{"formula": "CdCu4MgSe8Si2", "sg": "Pm", "case": "(001) in-plane biaxial strain of -2%", "xc": "CHGNet 0.3.0 (machine-learned potential)", "energy difference ΔE with respect to the unstrained lattice [meV atom⁻¹]": 2.696, "mean biaxial stress (tension positive) [GPa]": -0.946}
{"formula": "ordered ZnSe0.4Te0.6", "sg": "Cm", "xc": "r²SCAN", "ρ [g cm⁻³]": 5.518, "average distance from each atom to its closest neighbor [Å]": 2.532, "a-axis lattice constant [Å]": 13.91, "lattice parameter b [Å]": 4.205, "unit-cell edge length c [Å]": 10.28, "conventional unit cell angle β [°]": 119.7}
{"formula": "Li2NbO6Ta", "sg": "R-3", "xc": "GGA-PBE", "minimum optical phonon frequency ω_min at the Γ point (imaginary modes negative) [1/cm]": -124.2}
{"formula": "B3 silver(I) bromide", "case": "(001) in-plane biaxial strain of +0.5%", "xc": "GGA-PBE", "ρ [g cm⁻³]": 4.960, "average distance from each atom to its closest neighbor [Å]": 2.733, "shortest Br nearest-neighbour distance [Å]": 2.733, "maximum first-shell bond length around bromine [Å]": 2.733, "ε⊥ (normal to the (001) plane) [%]": -0.853, "measured": "unstrained AgBr (Fm-3m): density = 6.32 g/cm³"}
{"formula": "ordered In0.6Al0.4P", "sg": "R3m", "xc": "DFT-LDA", "computed bandgap energy [eV]": 1.0, "measured": "In0.6Al0.4P (alloy, P63mc): band gap = 2.23 eV (nanostructure, 300 K, photoluminescence)"}
{"formula": "α-quartz silicon dioxide", "case": "(0001) in-plane biaxial strain of -1.5%", "xc": "Tersoff (force field)", "volume per atom [A^3/atom]": 14, "measured": "unstrained SiO2 (P3121): volume = 12.58 Å³/atom (diffraction)"}
{"formula": "BCoNi", "sg": "Ima2", "xc": "GGA-PBE", "maximum first-shell bond length around nickel [Å]": 2.685}
{"formula": "CNZr2", "sg": "R-3m", "xc": "GGA-PBE", "remark": "doubtful", "volume per atom [A^3/atom]": 13}
{"formula": "B20 MnSi", "sg": "P213", "case": "-1% biaxial strain in the (001) plane", "xc": "GGA-PBE", "density of states N(E) averaged over approximately EF ± 0.2 eV [states/eV per atom]": 0.614, "spin polarization near the Fermi level [%]": -50.89, "largest on-site spin moment [μB]": 1.004, "energy difference ΔE with respect to the unstrained lattice [meV atom⁻¹]": 3.526, "mean biaxial stress (tension positive) [GPa]": -4.580, "measured": "unstrained MnSi (cubic B20, P213): ordered moment = 0.4 μB (for Mn, helimagnetic ordered state)"}
{"formula": "ordered Mg0.25Zn0.75O", "sg": "P3m1", "case": "(0001) in-plane biaxial strain of +2.4%", "xc": "GGA-PBEsol", "remark": "doubtful", "mean electronic dielectric constant ε∞": 4.601, "orientationally averaged refractive index in the long-wavelength limit": 2.145}
{"formula": "ordered W0.5Mo0.5Te2", "sg": "C2/m", "case": "ε_[010] = +1.5%, uniaxial", "xc": "AM05", "computed lowest direct bandgap [eV]": 0.958}
{"formula": "AsFe2O5", "sg": "I4_1/amd", "case": "lattice parameters set to Fe2PO5 values", "xc": "GGA-PBEsol", "average distance from each atom to its closest neighbor [Å]": 1.789, "mean distance between the arsenic site and the 4 closest atoms [Å]": 1.671}
{"formula": "Ag2O21Sb8", "sg": "C2/m", "xc": "r²SCAN", "formation energy per atom [eV/atom]": -1.3}
{"formula": "AgCuHgI4", "sg": "P222", "case": "(100) in-plane biaxial strain of +2.4%", "xc": "PBE+D3", "volume per atom [A^3/atom]": 36}
{"formula": "AlCu2Ti3", "sg": "Pmmn", "xc": "MACE-MPA-0 (machine-learned potential)", "formation energy per atom [eV/atom]": -0.2}
{"formula": "Si8Ta3Ti", "sg": "C222", "case": "ε_[010] = -1.2%, uniaxial", "xc": "GGA-PBEsol", "density of states N(E) averaged over approximately EF ± 0.4 eV [states/eV per atom]": 0.312, "energy difference ΔE with respect to the unstrained lattice [meV atom⁻¹]": 2.086, "uniaxial stress (tension positive) [GPa]": -3.868}
{"formula": "HfO6Pb2Sn", "sg": "P4/mmm", "xc": "r²SCAN+rVV10", "remark": "doubtful", "hole effective mass mh* harmonically averaged over directions [m_0]": 1.618}
{"formula": "O8TiVW2", "sg": "Pmmm", "case": "+3.6% shear deformation between [010] and [001]", "xc": "GGA-PBE", "remark": "doubtful", "shear stress τ [GPa]": 1.894}
{"formula": "FeGeSc", "sg": "P-62m", "case": "FM state", "xc": "GGA-PBEsol", "density of states N(E) averaged over approximately EF ± 0.4 eV [states/eV per atom]": 0.946, "spin polarization near the Fermi level [%]": -44.27, "largest on-site spin moment [μB]": 2.024, "measured": "FeGeSc (P-62m): ordered moment = 0.53 μB (for Fe, at 4 K, by neutron diffraction, on a single crystal)"}
{"formula": "Cr4GeS8", "sg": "F-43m", "case": "lattice parameters set to V4GeS8 values", "xc": "GGA-PBE", "largest on-site spin moment [μB]": 2.465}
{"formula": "CaSrSn2O6", "sg": "P4/mmm", "xc": "GGA-PBE", "remark": "doubtful", "hole effective mass mh* harmonically averaged over directions [m_0]": 1.042}
{"formula": "Co2CuNi", "sg": "P3m1", "case": "lattice parameters set to IrCo2Ni values", "xc": "GGA-PBEsol", "remark": "doubtful", "density of states N(E) averaged over approximately EF ± 0.2 eV [states/eV per atom]": 0.846, "spin polarization near the Fermi level [%]": -58.77}
{"formula": "Ba3O9Sn2Zr", "sg": "P4/mmm", "case": "at a pressure of 8 GPa", "xc": "GGA-PBEsol", "a-axis lattice constant [Å]": 4.098, "unit-cell edge length c [Å]": 12.22, "ρ [g cm⁻³]": 7.156, "average distance from each atom to its closest neighbor [Å]": 2.207, "shortest O nearest-neighbour distance [Å]": 2.024, "maximum first-shell bond length around oxygen [Å]": 2.062}
{"formula": "GeN8Si4Sn", "sg": "Pm", "xc": "PET-OMat-S (machine-learned potential)", "formation energy per atom [eV/atom]": -0.7}